HISS gives SnRb2Sb2 [Ibam] a calculated max. energy gap near EF of 1.335 eV and a calculated energy separation between the highest filled and lowest empty states of 1.335 eV.
hybrid DFT (HSE06) predicts that Zn2GeSiP4 [I-4] has a calculated max. energy gap near EF of 1.905 eV and a calculated energy separation between the highest filled and lowest empty states of 1.905 eV.
hybrid DFT (HSE06) predicts that a Lu substitutional on Ba in rhombohedral barium titanate (substitution level 1/9) has a calculated max. energy gap near EF of 3.551 eV and a calculated energy separation between the highest filled and lowest empty states of 0.000 eV. When undoped BaTiO3 (perovskite) is measured, the band gap is 3.4 eV (thermal gap (electron-hole ionisation enthalpy), extrapolated to 0 K).
DSH gives a S substitutional on O in AlLaB2O6 [R-3] (4.17% S doping) a calculated max. energy gap near EF of 7.506 eV and a calculated energy separation between the highest filled and lowest empty states of 7.506 eV.
MS-B86bl predicts that HfSi2C3 [Imm2] has a calculated max. energy gap near EF of 0.600 eV and a calculated energy separation between the highest filled and lowest empty states of 0.600 eV.
DFT-PBEsol predicts that PbFrF3 [R3c] has a calculated max. energy gap near EF of 3.015 eV and a calculated energy separation between the highest filled and lowest empty states of 3.015 eV.
hybrid DFT (HSE06) gives a Sb substitutional on Se (14-fold site) in La4N2Se3 [C2/c] (substitution level 1/12) a calculated max. energy gap near EF of 0.821 eV, a calculated energy separation between the highest filled and lowest empty states of 0.736 eV, a total spin moment ms of the cell of 1 μB and a maximum local spin moment of 0.470 μB.
hybrid DFT (HSE06) predicts that a Se substitutional on Te (site 4 of 5) in ZnHg3CdTe5 [R3m] (substitution level 1/20) has a calculated max. energy gap near EF of 0.358 eV and a calculated energy separation between the highest filled and lowest empty states of 0.358 eV.
r2SCAN+D3(BJ)-ATM gives AlGaTeSe [P3m1] a calculated max. energy gap near EF of 1.050 eV and a calculated energy separation between the highest filled and lowest empty states of 1.050 eV.
DD-RSH-CAM gives AlGa2AsSb2 [P2] a calculated max. energy gap near EF of 0.944 eV and a calculated energy separation between the highest filled and lowest empty states of 0.944 eV.
TM predicts that a neutral vacant Te site (site 1 of 4) in ZnBeTe2 [Cm] (periodic cell with 32 atoms) has a calculated max. energy gap near EF of 1.794 eV and a calculated energy separation between the highest filled and lowest empty states of 1.794 eV.
HSE06+D3(BJ) predicts that Mo4S5Te3 [Pm] has a calculated max. energy gap near EF of 1.035 eV and a calculated energy separation between the highest filled and lowest empty states of 1.035 eV.
hybrid DFT (HSE06) gives a neutral vacant N site (3-fold site) in Hf3N2O3 [Cmc2_1] (periodic cell with 32 atoms) a calculated max. energy gap near EF of 1.702 eV, a calculated energy separation between the highest filled and lowest empty states of 0.724 eV, a total spin moment ms of the cell of 1 μB and a maximum local spin moment of 0.080 μB.
hybrid DFT (HSE06) predicts that neutral interstitial Rb in RhRb3F6 [P-1] (periodic cell with 30 atoms) has a calculated max. energy gap near EF of 2.974 eV, a calculated energy separation between the highest filled and lowest empty states of 2.974 eV, a total spin moment ms of the cell of 1 μB and a maximum local spin moment of 0.861 μB.
DFT (r2SCAN) gives a Sr substitutional on Ba (8-fold site) in Zr2Ba2O5 [P4/mmm] (substitution level 1/8) a calculated max. energy gap near EF of 2.169 eV.
GW (G0W0 from r2SCAN) predicts that a Ba substitutional on Cs (5-fold site) in MnCs3O3 [P1] (substitution level 1/12) has a calculated max. energy gap near EF of 1.097 eV and a calculated energy separation between the highest filled and lowest empty states of 1.029 eV.
DD-PBE0 gives Si substituting for Ge in orthorhombic MgGeN2 [Pna21] (1 in 8) a calculated max. energy gap near EF of 4.844 eV and a calculated energy separation between the highest filled and lowest empty states of 4.844 eV. Experimentally, MgGeN2 (Pna21) has a band gap of 4.28 eV (film, optical transmittance).
DD-RSH-CAM gives Al2BAs3 [I-4m2] a calculated max. energy gap near EF of 1.492 eV and a calculated energy separation between the highest filled and lowest empty states of 1.492 eV.
DD-r2SCANH gives Pd substituting for Si in orthorhombic ZnSiN2 [Pna21] (1 in 8) (remark: doubtful) a calculated max. energy gap near EF of 1.979 eV.
r2SCAN+D3(BJ) predicts that Sb substituting for Se (site 2 of 2) in ZrSe2 [P63/mmc] (1 in 24) has a calculated max. energy gap near EF of 0.536 eV and a calculated energy separation between the highest filled and lowest empty states of 0.000 eV. Measurements on undoped ZrSe2 (P-3m1) find a band gap of 1.2 eV.
DFT (r2SCAN) gives neutral Li at an interstitial site in InCd2Sc3O8 [Cm] (periodic cell with 28 atoms) a calculated max. energy gap near EF of 2.185 eV and a calculated energy separation between the highest filled and lowest empty states of 0.000 eV.
hybrid DFT (HSE06) predicts that an As substitutional on Si in Au3RbSi [R3] (substitution level 1/7) has a calculated max. energy gap near EF of 0.424 eV and a calculated energy separation between the highest filled and lowest empty states of 0.000 eV.
hybrid DFT (HSE06) predicts that a Ta substitutional on Hf (site 2 of 2) in a sheet of Ti2Hf3Se10 (substitution level 1/6) has a calculated max. energy gap near EF of 0.480 eV and a calculated energy separation between the highest filled and lowest empty states of 0.000 eV.
DFT (LDA) gives HgCN2 (mercury(II) cyanamide) [P2_1/c] a calculated max. energy gap near EF of 1.687 eV and a calculated energy separation between the highest filled and lowest empty states of 1.687 eV.
DD-RSH-CAM predicts that MgCdZnO3 [C2/m] has a calculated max. energy gap near EF of 3.517 eV and a calculated energy separation between the highest filled and lowest empty states of 3.517 eV.
hybrid DFT (HSE06) predicts that InNaSb [P1] has a calculated max. energy gap near EF of 0.296 eV and a calculated energy separation between the highest filled and lowest empty states of 0.296 eV.
hybrid DFT (HSE06) gives a neutral vacant Te site (site 4 of 6) in Zn2Cd3BeTe6 [P1] (periodic cell with 24 atoms) a calculated max. energy gap near EF of 1.812 eV and a calculated energy separation between the highest filled and lowest empty states of 1.812 eV.
r2SCAN+rVV10 predicts that BiMoF6 [R-3] has a calculated max. energy gap near EF of 2.240 eV and a calculated energy separation between the highest filled and lowest empty states of 2.240 eV.
HSE06+D3(BJ) gives an Al substitutional on Cd in CdMgI4 [R-3m] (substitution level 1/4) a calculated max. energy gap near EF of 1.928 eV.
HSE06+D3(BJ) gives a Ge substitutional on Ga (site 2 of 8) in Ga8Se5S3 [P3m1] (substitution level 1/24) a calculated max. energy gap near EF of 0.638 eV, a calculated energy separation between the highest filled and lowest empty states of 0.243 eV and a maximum local spin moment of 0.155 μB.
WC gives a Rh substitutional on Nb in ilmenite-type lithium niobate (substitution level 1/8) a calculated max. energy gap near EF of 2.013 eV and a calculated energy separation between the highest filled and lowest empty states of 0.000 eV. Measurements on undoped LiNbO3 (R3c) find a band gap of 4.19 eV (ultraviolet reflectivity).
HSE06+D3(BJ) gives HfSe3 (hafnium triselenide) [P2_1/m] a calculated max. energy gap near EF of 0.683 eV and a calculated energy separation between the highest filled and lowest empty states of 0.683 eV. In experiments on HfSe3 (P21/m), the optical gap is 1.02 eV (ZrSe3 type, diffuse reflectance spectroscopy).